Simulation summary

Compound  Space group  Case  Functional  Remark  Result  measured
ordered GaP0.2As0.4Sb0.4  R3m  at 6 GPa  PBE  doubtful  density of states N(E) averaged over approximately E_F ± 0.2 eV 0.023 states/eV per atom  -
ThO2  Fm-3m  -  PBEsol  -  calculated energy band gap 4.40 eV  band gap 5.75 eV
Ge1 O8 Zr3  P-4m2  -  PW91  -  calculated energy band gap 1.02 eV  -
NiPt3GeSi3  Pm  -  PBE  -  calculated energy band gap 0.00 eV  -
ordered Sc0.5Al0.5N  P4/mmm  +3% shear strain between [100] and [001]  optB86b-vdW  -  harmonic mean of the directional hole effective masses 0.324 m_0; energy difference ΔE with respect to the unstrained lattice 5.667 meV per atom; stress in shear 6.017 GPa  -
B1 TiC  -  -  r2SCAN  -  density of states N(E) averaged over approximately E_F ± 0.2 eV 0.128 states/eV per atom; melting temperature 3187 K  melting point 3160 °C (fcc)
B1 Co1  Pnma  -  PBEsol  -  first-shell Co bond distance (max.) 2.123 Å  -
fluorite HfO2  -  -  r2SCAN  -  frequency of the lowest Γ-point optical mode (negative values denote imaginary frequencies) 238.2 cm^-1; average ε_∞ 4.912; orientationally averaged refractive index in the long-wavelength limit 2.216; birefringence Δn (n_e − n_o) 0.000  HfO2 (phase not stated): electronic permittivity 4 (from refractive index squared), refractive index 2.122 (at 589 nm)
Ruddlesden-Popper La2CoO4  I4/mmm  +1% biaxial strain in the (110) plane  PBE  -  volume per atom 13.5 A^3/atom  unstrained La2CoO4 (Cmce): volume 13.50 Å³/atom (diffraction)
WMo3S8  Pmm2  at 1.5 GPa  vdW-DF-C09  -  calculated direct band gap 1.376 eV  -
ordered Hf0.5Ti1.5VN3  Pmm2  -  MACE-MPA-0 (machine-learned potential)  -  volume per atom 9.7 A^3/atom  -
O4 Sc1 Ta1  Cmc21  -  revPBE  doubtful: it includes the strain energy of another functional's geometry  formation energy from the elements -2.91 eV per atom  -
Ge5 Si1  P3m1  at 0.5 GPa  PET-OMat-S (machine-learned potential)  -  volume per atom 23.0 A^3/atom  -
MgGeN2  P3m1  -  HSE06  -  calculated direct band gap 1.260 eV  MgGeN2 (Pna21): band gap 4.28 eV (film, optical transmittance)
Li1 P1 S4 Zn1  I-4  -4.5% biaxial strain in the (001) plane, other dimensions held  r2SCAN  -  calculated energy band gap 2.85 eV  unstrained Li1 P1 S4 Zn1 (I-4): band gap 3.38 eV (powder, optical gap)
Au2 Pt1  P63/mmc  -  PBEsol  -  formation energy from the elements 0.15 eV per atom  -
Pt1 Se4 Ta1  P2/m  -  r2SCAN  doubtful: it includes the strain energy of another functional's geometry  formation energy from the elements -0.55 eV per atom  -
Mo1 O8 Ta1 V1  Cm  at 10 GPa  r2SCAN  -  electron effective mass m* 1.12 m_0  -
ordered GaSe0.5S0.5  -  2D sheet  PBE+D3(BJ)  doubtful  ionisation energy 6.05 eV  -
SrIn2Si2  I4/mmm  on the lattice of SrAg2Si2  r2SCAN  -  average nearest-neighbour interatomic distance 2.628 Å; mean In-site bond distance (CN = 4) 2.651 Å  -
As1 Mn1 Pt1  F-43m  spins alternating (111) planes  PBE  -  density of states N(E) averaged over approximately E_F ± 0.4 eV 0.530 states/eV per atom; maximum local spin moment 3.735 μ_B  -
N2 Na1 Ta1  R-3m  -  PET-OMat-S (machine-learned potential)  -  formation energy from the elements -0.97 eV per atom  -
Fe2 Ni2 Pd1 Pt1  P2/m  +2.25% shear strain between [001] and [010]  PBE  -  calculated energy band gap 0.00 eV  -
ordered SnS1.5Se0.5  Pm  +3% biaxial strain in the (100) plane  r2SCAN+rVV10  -  volume per atom 24.6 A^3/atom  -
Mo1 Ti1  Pm-3m  on the lattice of NbTi  PBEsol  doubtful  transverse elastic wave velocity in the polycrystal 1.290 km s⁻¹; Debye temperature (elastic) 171.2 K  -
Hf1 Nb1 O8 Zr2  Pmm2  +3% uniaxial strain along [100], other dimensions held  PBEsol  -  energy difference ΔE with respect to the unstrained lattice 11.12 meV per atom; uniaxial normal stress (compression negative) 10.94 GPa  -
ordered Al0.5Ga0.5N  P4/mmm  -  PBEsol  -  elastic stiffness constant C33 398.5 GPa; elastic stiffness constant C44 254.4 GPa  -
Al1 Ru3 Si1 Y1  P63/mmc  -  PW91  -  density of states N(E) averaged over approximately E_F ± 0.4 eV 0.973 states/eV per atom  -
C5 Ti2 V6  R-3m  -  PBE  -  lattice constant a 5.904 Å; c-axis length 14.08 Å  -
L12 AuAg3  Pm-3m  -  PET-OMat-S (machine-learned potential)  -  bulk modulus B 97 GPa  -
BiTaSe4  Cmmm  -  PBE  doubtful: it includes the strain energy of another functional's geometry  formation energy from the elements -0.34 eV per atom  -
Au  Fm-3m  -  PBEsol  -  volume per atom 17.3 A^3/atom  volume 16.96 Å³/atom (diffraction)